How well do first-principles methods describe C16H12Cl2HgN4O2 (P-1)?

### Volume
| source | value | notes |
|---|---|---|
| expt. | 11.27 Å³/atom | 85 K, diffraction |
| r²SCAN+rVV10 | 10.7 Å³/atom | calculated |